[DFT (PBE)] orthorhombic Fe3CoPt4Ag4 (Pmm2): volume = 15.2 Å³ per atom
[DFT (PBEsol)] orthorhombic NiSi (Pnma), under biaxial strain of -0.8% in the (010) plane: volume = 11.7 Å³ per atom; vs lab value: unstrained NiSi (Pnma): volume 12.10 Å³/atom (diffraction)
[PBE+D3] triclinic Cs2BiSbO4 (P1): volume = 25.3 Å³ per atom
[DFT (PBEsol)] rhombohedral InGaZnO4 (R3m), -3% strain applied along the [11-20] axis: volume = 11.6 Å³ per atom